| Formula | Symmetry | System | Theory | Result | measured |
|---|---|---|---|---|---|
| ilmenite TiNiO3 | #148 | point defect Ga_{Ni}, site fraction 1/8 | DFT-r2SCAN | length of lattice vector a 5.024 Å; lattice parameter c 13.73 Å; mean distance between the dopant and its 6 nearest neighbours 2.006 Å; volume change per atom 0.015 % | - |
| PdPb2 | I4/mcm | - | DFT-r2SCAN | length of lattice vector a 6.946 Å; lattice parameter c 5.897 Å | a = 6.849, c = 5.833 Å (CuAl2 type, X-ray diffraction) |
| Hf2TiCN2 | P3m1 | - | DFT-r2SCAN | length of lattice vector a 3.177 Å; lattice parameter c 7.686 Å | - |
| NiIrSi4 | #12 | - | DFT (LDA) | length of lattice vector a 6.751 Å; b 3.905 Å; lattice parameter c 6.762 Å; density 7.170 g/cm3; mean nearest-neighbour distance 2.351 Å; average distance d_avg from Ir to the 8 nearest atoms 2.425 Å | - |
| Sn2ZrSe6 | #12 | - | PBE+D3(BJ) | length of lattice vector a 19.99 Å; b 3.802 Å; lattice parameter c 6.007 Å; density 5.839 g/cm3; mean nearest-neighbour distance 2.705 Å; cell angle beta (conventional cell) 91.87 degrees | - |
| VSiC2 | #156 | point defect Al_{Si}, site fraction 1/9 | DFT-PBE | length of lattice vector a 3.146 Å; lattice parameter c 5.235 Å; mean distance between the dopant and its 4 nearest neighbours 2.016 Å; volume change per atom 0.746 % | - |
| Zr2Cu | - | (001) film, ≈11-Å-thick layer | DFT-PBEsol | length of lattice vector a 3.187 Å; mean nearest-neighbour distance 2.787 Å; height difference Δz between the highest and lowest atoms 8.730 Å | - |
| Ti3N2 | #167 | point defect C_{N}, 25% C-doped | DFT-r2SCAN | length of lattice vector a 5.209 Å; lattice parameter c 14.53 Å; mean distance between the dopant and its 6 nearest neighbours 2.121 Å; volume change per atom 1.742 % | - |
| WMoS4 | R3m | Cl substituting for S (site 3 of 4), 1 in 16 | PBE+D3(BJ) | length of lattice vector a 3.158 Å; lattice parameter c 36.15 Å; mean distance between the dopant and its 3 nearest neighbours 2.523 Å; volume change per atom 0.449 % | - |
| beta-Sn | #141 | - | DFT-PBEsol | length of lattice vector a 5.818 Å; lattice parameter c 3.168 Å; density 7.351 g/cm3; mean nearest-neighbour distance 3.015 Å; average distance d_avg from Sn to the 6 nearest atoms 3.066 Å | a = 5.832, c = 3.181 Å (diffraction), density 7.3 g/cm³ (white tin, 293 K) |
| AlRu2Mo | #225 | - | DFT-r2SCAN | length of lattice vector a 6.084 Å | - |
| NbTa2C3 | #164 | - | DFT-r2SCAN | length of lattice vector a 3.162 Å; lattice parameter c 7.752 Å | - |